Calculated properties

- Pd2Pt3 (C2/m), (100) facet, film thickness 4.0 Å: vdW-DF-C09 (remark: doubtful: it includes the strain energy of another functional's geometry) surface energy 2.26 J/m²
- VNbO4 (Imm2), (100) surface, 7.9 Å film: DFT (PBEsol) work function 4.10 eV
- costibite CoSbS (Pmn2_1), (010) facet, film thickness 9.6 Å: DFT (PBEsol) calculated band gap 0.00 eV [measured: CoSbS (Pbca): optical gap 0.62 eV (roughly, below 200 K, by extrapolating the optical absorption edge, on a single crystal)]
- Co2NiCu2 (P3m1): PET-OMat-S (machine-learned potential) shear modulus (Hill average) 69.17 GPa, Young's modulus (Hill average) 182.4 GPa, elastic constant C11 278.9 GPa, elastic constant C12 133.3 GPa, elastic constant C13 95.64 GPa, elastic constant C33 302.5 GPa
- SnCdNa2S4 (I-42m): DFT (PBEsol) formation energy -0.76 eV per atom
- Ge3Sb6Se2STe9, 2D form: DFT (PBEsol) (remark: doubtful) ionization potential 4.95 eV
- Al2CO (P-6m2), (11-20) surface, 10.4 Å film: DFT (PBE) ionization potential 5.24 eV
- Al3PAs2 (I-4m2): PET-OMAD-S (machine-learned potential) elastic constant C44 49.09 GPa, Poisson's ratio (Hill average) 0.279, Vickers hardness (empirical estimate) 5.655 GPa, longitudinal speed of sound in a polycrystal 6.093 km/s, transverse speed of sound in a polycrystal 3.375 km/s, elastic Debye temperature 399.3 K
- SnGe3 (R3m), neutral Sn-on-Ge antisite (next to 3 Ge and 1 Sn), 28-atom cell, Sn-rich: PBE+D3(BJ) (remark: doubtful: it includes the strain energy of another functional's geometry) formation energy 0.10 eV
- ordered Hf0.75Ti0.25O2 (I-42m), neutral vacancy on the oxygen sublattice (VO) (4-fold site), 24 atoms per supercell: HSE03 calculated widest gap near the Fermi level 3.003 eV, calculated gap between filled and empty levels 1.249 eV
- Ba2HfZrO6 (Fm-3m): DFT (PBE) calculated widest gap near the Fermi level 3.397 eV, calculated gap between filled and empty levels 3.397 eV
- B4P3N (P-43m): DFT (PBEsol) formation energy -0.33 eV per atom
- Pd2Co3 (C2/m), (001) facet, film thickness 12.3 Å: DFT (PBEsol) surface energy 2.30 J/m²
- cubic SrF2, (111) facet, film thickness 6.6 Å: HSE06@PBE calculated band gap 8.38 eV
- TaAlO4 (P2/c), (001) facet, film thickness 9.9 Å: HSE06@PBE calculated band gap 4.82 eV
- BiNb (I4_1md), (110) facet, film thickness 8.2 Å: DFT (PBE) surface energy 0.75 J/m²
- Zn6CdMgO8 (Pm): r2SCAN meta-GGA mean electron effective mass 0.20 electron masses
- Sb2TeSe2, 2D form: HSE06@PBE calculated band gap 1.14 eV
- Ti3CN2 (Immm), neutral C vacancy, 30-atom cell: DFT (PBEsol) density of states within about 0.4 eV of the Fermi level 0.351 states/eV per atom
- BaSrHfSnO6 (P2/m): SevenNet-0 (machine-learned potential) volume 14.4 Å³ per atom
- Ta2Si (Fm-3m): DFT (PBE) density of states within about 0.4 eV of the Fermi level 0.665 states/eV per atom
- Ni2CoSi6 (Immm), (100) facet, film thickness 5.6 Å: r2SCAN meta-GGA (remark: doubtful: it includes the strain energy of another functional's geometry) surface energy 1.71 J/m²
- TiAl2, (010) film, about 12 Å thick, with Ir for the outermost Al: r2SCAN meta-GGA density of states within about 0.2 eV of the Fermi level 0.681 states/eV per atom
- B6C3Se2S, 2D form: DFT (PBEsol) (remark: doubtful) electron affinity 3.78 eV